Crystal	Symmetry	Case	Functional	Remark	Result	experiment
Ti10PbSi	C2/m	-	r2SCAN+SOC	-	average volume per atom 17.1 Å³/atom	-
LaInS2	R3m	-	PET-OMAD-S (machine-learned potential)	-	ΔHf -1.33 eV/atom	-
Mn2Ga2S5	P-3m1	-	r2SCAN+rVV10	not the ground state; without LO-TO splitting	highest phonon wavenumber at q = 0 (without LO–TO splitting) 446 cm^-1	highest zone-centre phonon 432 cm⁻¹ (single crystal, Raman)
NaYSSe	R3m	-	PET-OMat-S (machine-learned potential)	-	average volume per atom 24.4 Å³/atom	-
CaNiLiGa	R3m	cell parameters taken from SrNiLiGa	M11-L	doubtful	Fermi-surface average of vF 3.644 10⁵ m/s	-
In4NP2As	P3m1	-	SCAN	doubtful: it includes the strain energy of another functional's geometry	ΔHf -0.12 eV/atom	-
HgZn3TeSe3	Pm	-	PET-MAD-S 1.6 (machine-learned potential)	-	ΔHf -0.64 eV/atom	-
Ti3MoC4	R-3m	-	SevenNet-0 (machine-learned potential)	without LO-TO splitting	highest phonon wavenumber at q = 0 (without LO–TO splitting) 666 cm^-1	-
NiPt3Au4	R-3m	-	EAM (force field)	-	θD^el 202.5 K	-
K2TiRuC6	Fm-3m	-	SevenNet-0 (machine-learned potential)	without LO-TO splitting	highest phonon wavenumber at q = 0 (without LO–TO splitting) 902 cm^-1	-
AlSc3O6	R3	-	GGA-PBEsol	-	calculated band-gap energy 4.39 eV	-
NiAs-type BaO	-	uniaxially strained by +1.2% along [1-100]	PET-OMat-S (machine-learned potential)	-	E_strain 0.561 meV/atom; axial stress under uniaxial loading (tensile positive) 0.740 GPa	-
SrCaPt3Zn	R3m	-	r2SCAN+SOC	-	average volume per atom 19.0 Å³/atom	-
Ta2MoZn	P4/mmm	-	optB88-vdW	-	density of states N(E) averaged over approximately EF ± 0.2 eV 0.426 states/eV per atom	-
Ba4SeTe3	Pmmm	-	r²SCAN	-	harmonic average of the effective mass of holes over crystal directions 0.476 m_0	-
K2NaOBr	P4/mmm	-	DD-RSH-CAM	-	calculated minimum direct energy gap 4.255 eV	-
HgZnTe2	I-42d	external pressure of 4.5 GPa	HSE	-	lowest zone-center optical phonon frequency (negative if imaginary) 22.47 cm^-1	-
Ag2CdGeS4	I-4	under biaxial strain of +0.75% in the (001) plane	GGA-PBEsol	-	E_strain 0.396 meV/atom; avg. in-plane stress (+ = tension) 0.376 GPa	-
TaIrNi	Imm2	-	SevenNet-0 (machine-learned potential)	doubtful: it relaxed to a cell whose proportions differ from the given one's by over 8%	lowest zone-center optical phonon frequency (negative if imaginary) 100.3 cm^-1	-
AcLuS3	Cmcm	cell parameters taken from AcLuSe3	HISS	-	lowest zone-center optical phonon frequency (negative if imaginary) 45.85 cm^-1	-
ZrCo2As2	I4/mmm	-	PBEsol+DMFT	-	calculated band-gap energy 0.00 eV	-
Cd6S5Te	P3m1	-	r²SCAN	-	ΔHf -0.76 eV/atom	-
Cs2MgPbSe4	I-42m	-	r²SCAN	-	ΔHf -1.07 eV/atom	-
HfPdNi2Ge2	P4mm	-	PET-OMat-S (machine-learned potential)	-	isotropic shear modulus μ (Hill approximation) 38.18 GPa; E_VRH 105.7 GPa; second-order elastic constant C11 181.1 GPa; second-order elastic constant C12 120.3 GPa; second-order elastic constant C13 139.6 GPa; second-order elastic constant C33 223.2 GPa	-